Comparing methods with experiment: band gap

Cr3Ge (Pm-3n)
- calculated, EV93: 0.00 eV
- calculated, r²SCAN+rVV10: 0.00 eV
- calculated, DFT (PBE): 0.00 eV
- calculated, DFT-LDA: 0.00 eV
- calculated, WC: 0.00 eV
- calculated, HSE06 hybrid DFT: 0.00 eV
- calculated, r2SCAN meta-GGA: 0.00 eV
- calculated, DFT (PBEsol): 0.00 eV
- lab: 0 eV (A15, a metal, no gap)

KSnS4 (P21/c)
- calculated, HSE06 hybrid DFT: 2.31 eV
- calculated, r²SCAN+rVV10: 1.69 eV
- lab: 2.16 eV (monoclinic)
- lab: 2.08 eV (monoclinic)

GeP (C2/m)
- calculated, PBE+D3: 0.31 eV
- calculated, r²SCAN+rVV10: 0.45 eV
- calculated, PBE+rVV10L: 0.30 eV
- calculated, PBEsol+D3(BJ): 0.26 eV
- calculated, HSE06 hybrid DFT: 0.81 eV
- calculated, revPBE+D3(BJ): 0.33 eV
- calculated, DFT-LDA: 0.28 eV
- calculated, DFT (PBEsol): 0.27 eV
- lab: 0.9 eV

KHgSb (P63/mmc)
- calculated, DFT (PBEsol): 0.00 eV
- calculated, HSE06 hybrid DFT: 0.00 eV
- calculated, DFT (PBE): 0.00 eV
- calculated, r2SCAN meta-GGA: 0.00 eV
- calculated, mBJ: 0.00 eV
- calculated, revPBE: 0.00 eV
- calculated, DFT-LDA: 0.00 eV
- calculated, r²SCAN+SOC: 0.18 eV
- lab: 0.2 eV (roughly, an indirect gap, at 10 K, by angle-resolved photoemission, on a single crystal)

UFe2Si2 (I4/mmm)
- calculated, r2SCAN meta-GGA: 0.00 eV
- calculated, PBEsol+SOC: 0.00 eV
- calculated, DFT (PBEsol): 0.00 eV
- calculated, DFT (PBE): 0.00 eV
- calculated, vdW-DF-cx+SOC: 0.00 eV
- calculated, SOGGA: 0.00 eV
- calculated, DFT-LDA: 0.00 eV
- calculated, LDA (VWN): 0.00 eV
- lab: 0 eV (ThCr2Si2 type, a metal, no gap)

LaB4 (P4/mbm)
- calculated, DFT (PBEsol): 0.00 eV
- calculated, DFT (PBE): 0.00 eV
- calculated, r2SCAN meta-GGA: 0.00 eV
- calculated, DFT-LDA: 0.00 eV
- lab: 0 eV (metallic, no gap)

K2Au2SnS4 (P-1)
- calculated, r2SCAN meta-GGA: 2.04 eV
- calculated, G0W0@PBE, on the r²SCAN+rVV10 structure: 2.98 eV
- calculated, DFT (PBEsol): 1.57 eV
- calculated, DFT (PBE): 1.64 eV
- calculated, QSGW, on the r²SCAN+rVV10 structure: 3.86 eV
- calculated, HSE06 hybrid DFT: 2.67 eV
- calculated, r²SCAN+rVV10's gap plus its shift to 300 K, by r²SCAN's harmonic phonons, and in part a learned potential's expansion of a structure that it relaxed and DFT didn't, on the r²SCAN+rVV10 structure: 1.70 eV
- calculated, optB88-vdW: 1.47 eV
- lab: 2.75 eV (triclinic)

UB12 (Fm-3m)
- calculated, DFT (PBE): 0.00 eV
- calculated, r2SCAN meta-GGA: 0.00 eV
- calculated, r²SCAN+rVV10: 0.00 eV
- calculated, r²SCAN-L: 0.00 eV
- calculated, DFT (PBEsol): 0.00 eV
- calculated, MS-PBEl: 0.00 eV
- calculated, HISS: 0.00 eV
- calculated, HSE06 hybrid DFT: 0.00 eV
- lab: 0 eV (cubic UB12 type, a metal, no gap)